At the MEAM (force field) level, wurtzite AlN (P63mc) (at 2.5 GPa) shows an atomic volume of 10 Å^3/atom. In experiments on AlN (P63mc) at ambient pressure, the volume is 10.43 Å³/atom (diffraction).
According to GFN1-xTB (tight binding), monoclinic Ga₂AlAs₃ (#9) has an atomic volume of 23 Å^3/atom.
At the r²SCAN level, cubic Be₂Mo (#227) (under an applied pressure of 9 GPa) shows an atomic volume of 10 Å^3/atom.
At the r²SCAN level, Sn5Ge11 (Pm) (+0.8% biaxial strain in the (001) plane) shows an atomic volume of 27 Å^3/atom.
According to PBEsol+D3(BJ), hexagonal InTe (#194) (biaxially strained by -3.6% in the (0001) plane) has an atomic volume of 32 Å^3/atom. Measurements on unstrained InTe (Fm-3m) find a volume of 29.22 Å³/atom (diffraction).
According to GGA-PBE, orthorhombic Sr₂RhO₂S₂ (#44) (-1.5% axial strain in the [001] direction) has an atomic volume of 19 Å^3/atom.
At the r²SCAN+rVV10 level, rhombohedral TaV₃N₄ (#166) shows an atomic volume of 9 Å^3/atom.
At the GGA-PBE level, LuGa2AlO6 (Cm) shows an atomic volume of 12 Å^3/atom.
At the GGA-PBE level, trigonal LaGdO₂S (#156) (+3% axial strain in the [112̄0] direction) shows an atomic volume of 19 Å^3/atom.
At the GGA-PBE level, orthorhombic PdAg₅Sn₂ (#25) (biaxially strained by +2% in the (100) plane) shows an atomic volume of 19 Å^3/atom.
According to MACE-MPA-0 (machine-learned potential), BaCaHg2O4 (P4/mmm) has an atomic volume of 17 Å^3/atom.
According to GGA-PBE, orthorhombic SiGe (#51) (biaxially strained by +1% in the (001) plane) has an atomic volume of 22 Å^3/atom.
At the optB88-vdW level, CaCu5-type YCu₅ (biaxially strained by -1.5% in the (0001) plane) shows an atomic volume of 14 Å^3/atom. In experiments on unstrained YCu5 (P6/mmm), the volume is 14.81 Å³/atom (diffraction).
According to GGA-PBEsol, orthorhombic FeCoPtNi (#47) has an atomic volume of 12 Å^3/atom.
At the SevenNet-0 (machine-learned potential) level, tetragonal LiZnNbO₄ (#91) (biaxially strained by -0.5% in the (100) plane) shows an atomic volume of 12 Å^3/atom. As measured, unstrained LiZnNbO4 (P4122) has a volume of 11.07 Å³/atom (293 K, diffraction).
According to SevenNet-0 (machine-learned potential), hexagonal HfZrN₂ (#187) has an atomic volume of 12 Å^3/atom.
At the GGA-PBEsol level, trigonal AgInOS (#156) (under an applied pressure of 2 GPa) shows an atomic volume of 19 Å^3/atom.
According to GGA-PBEsol, rhombohedral InAlSn₂O₆ (#146) (biaxially strained by +0.5% in the (0001) plane) has an atomic volume of 12 Å^3/atom.
At the GGA-PBE level, Hf2ZrNb2N5 (R-3m) (+2% biaxial strain in the (0001) plane) shows an atomic volume of 12 Å^3/atom.
According to Tersoff (force field), cubic SiGe₇ (#215) (biaxially strained by +1% in the (110) plane) has an atomic volume of 23 Å^3/atom.
At the PBE+D3(BJ) level, gamma-InSe (R3m) shows an atomic volume of 29 Å^3/atom.
According to GGA-PBE, orthorhombic InGa₄As₅ (#44) (biaxially strained by +1% in the (001) plane) has an atomic volume of 25 Å^3/atom.
According to GGA-PBEsol, cubic ErNbMo₄ (#216) has an atomic volume of 18 Å^3/atom.
At the GGA-PBE level, hexagonal W₂MoC₃ (#187) (+2% axial strain in the [112̄0] direction) shows an atomic volume of 11 Å^3/atom.